r2SCAN+rVV10 gives Tl₂HfCl₆ (thallium hafnium chloride) (Fm3̄m, cubic) a cell volume per atom of 26.9 Å3/atom.

r2SCANh predicts that BeCaO₂ (I4̄2d, tetragonal) has a cell volume per atom of 10.0 Å3/atom.

r2SCAN gives ZrNTe (R-3m) a cell volume per atom of 21.4 Å3/atom.

r2SCAN gives Al₅GeSe₄ (P31m, trigonal) a cell volume per atom of 25.1 Å3/atom.

r2SCAN predicts that Ni₅Ta₃Sb₅ (C2, monoclinic) has a cell volume per atom of 19.5 Å3/atom.

r2SCAN predicts that SnW₁₃V₃Sb (I4mm, tetragonal) has a cell volume per atom of 16.4 Å3/atom.

r2SCAN+U+rVV10 gives MoTaHfO₆ (P2₁/c, monoclinic) a cell volume per atom of 11.9 Å3/atom.

r2SCAN gives W₆GaInTe₆ (Pm, monoclinic) a cell volume per atom of 26.3 Å3/atom.

r2SCAN gives NiVB (Pnma, orthorhombic) a cell volume per atom of 9.4 Å3/atom.

r2SCAN gives Ir₃AsP (I4/mmm, tetragonal) a cell volume per atom of 17.2 Å3/atom.

r2SCAN gives PdCdSm₂O₆ (P2₁/c, monoclinic) a cell volume per atom of 12.9 Å3/atom.

r2SCAN predicts that Hf₂ScN₃ (P3̄m1, trigonal) has a cell volume per atom of 11.5 Å3/atom.

PBEsol predicts that YSiO (R3̄m, rhombohedral) has a cell volume per atom of 16.7 Å3/atom.

r2SCAN predicts that LaGd (P63/mmc) has a cell volume per atom of 35.9 Å3/atom.

r2SCAN+rVV10 predicts that Cu₃La (Immm, orthorhombic) has a cell volume per atom of 17.0 Å3/atom.

r2SCAN predicts that TmCuO2 (R-3m) has a cell volume per atom of 14.6 Å3/atom.

r2SCAN+rVV10 predicts that In₂PbO₄ (Pnma, orthorhombic) has a cell volume per atom of 13.4 Å3/atom.

r2SCAN+rVV10 gives Al₆Zn₃MoW₂ (P2₁/m, monoclinic) a cell volume per atom of 14.5 Å3/atom.

r2SCAN gives NiNdGe (Pnma, orthorhombic) a cell volume per atom of 19.0 Å3/atom.

r2SCAN+D4 predicts that TiTaSb3S4 (P1) has a cell volume per atom of 24.2 Å3/atom.

r2SCAN predicts that WSc₆N₈ (Fm3̄m, cubic) has a cell volume per atom of 11.8 Å3/atom.

r2SCAN predicts that InN (indium nitride) (P6₃mc, hexagonal) has a cell volume per atom of 15.6 Å3/atom.

r2SCAN gives Al₃ZnGeN₅ (P2₁, monoclinic) a cell volume per atom of 10.8 Å3/atom.

r2SCAN+rVV10 gives Cd₃Hg₂Se₃S₂ (C222, orthorhombic) a cell volume per atom of 27.2 Å3/atom.

r2SCAN+rVV10 gives HfTa2O3(PO4)2F2 (P21) a cell volume per atom of 14.6 Å3/atom.

r2SCANh gives Sr12PdSn5O24 (P-1) a cell volume per atom of 14.6 Å3/atom.

r2SCAN predicts that ScAg3Hg2 (P21/m) has a cell volume per atom of 19.1 Å3/atom.

r2SCAN predicts that PdTa4S8 (P63/mmc) has a cell volume per atom of 18.5 Å3/atom.

r2SCAN+D4 gives 1T-niobium ditelluride (P3̄m1, trigonal) a cell volume per atom of 27.6 Å3/atom. Experiment gives NbTe2 (C2/m) a volume of 26.20 Å³/atom (diffraction).

r2SCAN gives SrGa₂Se₄O₁₂ (P1̄, triclinic) a cell volume per atom of 13.8 Å3/atom.

r2SCAN+rVV10 gives ZnZr₆Sb (Fm3̄m, cubic) a cell volume per atom of 21.0 Å3/atom.

r2SCAN predicts that Ca2AuN (Cmcm) has a cell volume per atom of 19.6 Å3/atom. When it is measured, the volume is 19.89 Å³/atom (diffraction).